{"compound": "Te-I", "method": "PBE+D3(BJ)", "remark": "doubtful", "c44 [GPa]": 48.38, "polycrystalline Poisson's ratio ν (Hill average)": 0.229, "v_L (polycrystal) [km/s]": 3.236, "speed of sound (shear waves, polycrystal) [km/s]": 1.918, "Debye temperature derived from elastic moduli [K]": 199.6, "experimental value": "C44 30.94 GPa (single crystal), Poisson's ratio 0.33 (hexagonal), longitudinal speed of sound 2610 m/s, transverse speed of sound 1.41 km/s (polycrystal, 98% dense, ultrasonic pulse-echo), Debye temperature 153 K (low-temperature value)"}
{"compound": "SnSi", "space_group": "Pmma", "system": "-3% biaxial strain in the (010) plane", "method": "MACE-MPA-0 (machine-learned potential)", "strain energy per atom [meV per atom]": 12.50, "mean in-plane stress (negative in compression) [GPa]": -2.571}
{"compound": "Sb2S3", "space_group": "Pnma", "system": "+1.5% uniaxial strain along [010]", "method": "CHGNet 0.3.0+D3(BJ) (machine-learned potential)", "atomic volume [Å³ per atom]": 22, "experimental value": "unstrained Sb2S3 (Pnma): volume 24.38 Å³/atom (293 K, diffraction)"}
{"compound": "BaO", "space_group": "P63/mmc, #194", "method": "GW (G₀W₀@PBE)", "theoretical bandgap [eV]": 3.2, "experimental value": "BaO (rocksalt, Fm-3m): band gap 4.0 eV"}
{"compound": "MoSi6W2", "space_group": "C222, #21", "system": "+0.5% [001] uniaxial strain", "method": "CHGNet 0.3.0 (machine-learned potential)", "atomic volume [Å³ per atom]": 14}
{"compound": "GaIn2N3", "space_group": "Cm, #8", "method": "PBEsol", "length of lattice vector a [Å]": 12.61, "cell length b [Å]": 3.404, "c-axis lattice parameter [Å]": 8.108, "density [g/cm3]": 6.740, "mean nearest-neighbour distance [Å]": 2.032, "interaxial angle β in the conventional cell [degrees]": 104.8}
{"compound": "Br2Cs3I", "space_group": "P-6m2, #187", "method": "LDA", "hole effective mass (harmonic mean over directions) [m0]": 1.998, "G_Hill [GPa]": 5.01, "Young's modulus E in the Hill approximation [GPa]": 13.59, "c11 [GPa]": 17.66, "c12 [GPa]": 14.03}
{"compound": "AsLiRh2", "space_group": "Fm-3m, #225", "system": "at a pressure of 12 GPa", "method": "optB88-vdW", "remark": "without LO-TO splitting", "top zone-centre optical mode [1/cm]": 455}
{"compound": "AsIn2P", "space_group": "Pm, #6", "system": "Pm ordered phase, 56% dissimilar pairs", "method": "TPSS", "theoretical bandgap [eV]": 0.3}
{"compound": "HfN2Zr", "space_group": "C2/m, #12", "method": "PET-OMAD-S (machine-learned potential)", "remark": "without LO-TO splitting", "top zone-centre optical mode [1/cm]": 558}
{"compound": "Mo4N5Y", "space_group": "P4/mmm, #123", "system": "-1.5% [001] uniaxial strain", "method": "PBE", "average DOS within approximately ±0.2 eV of the Fermi level [states/eV per atom]": 0.720}
{"compound": "Br3KLi", "space_group": "R-3c, #167", "method": "PBE", "formation energy from the elements [eV atom⁻¹]": -1.3}
{"compound": "Cr6Cu2CN", "space_group": "Fm-3m", "system": "+3.6% biaxial strain in the (111) plane", "method": "PBE", "remark": "doubtful", "mean in-plane stress (negative in compression) [GPa]": 9.753}
{"compound": "SrB6", "space_group": "Pm-3m", "system": "on the lattice of LaB6", "method": "PBEsol", "mean nearest-neighbour distance [Å]": 1.865, "Sr-site bond length averaged over the 24 nearest neighbours [Å]": 3.038}
{"compound": "Al3GaP2Sb2", "space_group": "P-4m2, #115", "system": "(001) in-plane biaxial strain of +3%", "method": "PBE", "length of lattice vector a [Å]": 4.276, "c-axis lattice parameter [Å]": 11.28, "density [g/cm3]": 3.671, "mean nearest-neighbour distance [Å]": 2.539, "shortest center-to-vertex distance in the Al coordination polyhedron [Å]": 2.464, "largest Al–ligand distance in the first coordination shell [Å]": 2.665}
{"compound": "TlGaPAs", "space_group": "R3m", "method": "PW91", "formation energy from the elements [eV atom⁻¹]": 0.0}
{"compound": "Bi2SnTe4", "space_group": "I-4m2, #119", "system": "lattice fixed to that of GeBi2Te4", "method": "PBE", "mean nearest-neighbour distance [Å]": 3.091, "Sn-site bond length averaged over the 6 nearest neighbours [Å]": 3.102}
{"compound": "Br2Mn", "system": "atomically thin sheet", "method": "PBE", "net magnetization [Bohr magnetons per atom]": 1.7}
{"compound": "KLaSn2O6", "space_group": "P4/mmm", "system": "-0.8% biaxial strain in the (100) plane", "method": "PBEsol", "atomic volume [Å³ per atom]": 13}
{"compound": "Bi4GeTe7", "space_group": "P-3m1, #164", "method": "HSE06@PBE", "theoretical bandgap [eV]": 0.7, "experimental value": "band gap 0.22 eV (0 K)"}
{"compound": "CdSe3Zn2", "space_group": "P3m1, #156", "system": "P3m1 ordered phase, 33% dissimilar pairs", "method": "HSE06@PBE", "theoretical direct band gap [eV]": 1.675}
{"compound": "Ga3InO6", "space_group": "R3, #146", "system": "-1.2% [0001] uniaxial strain", "method": "HSE06@PBE", "theoretical bandgap [eV]": 3.5, "experimental value": "(In0.25Ga0.75)2O3 (alloy): band gap 4.55 eV (film)"}
{"compound": "K3TaNb2O9", "space_group": "P4mm", "system": "+3% uniaxial strain along [110]", "method": "HSE06@PBE", "theoretical direct band gap [eV]": 3.981}
{"compound": "Hf2S3Se", "system": "atomically thin sheet", "method": "PBE", "minimum optical phonon frequency ω_min at the Γ point (imaginary modes negative) [1/cm]": 51.94}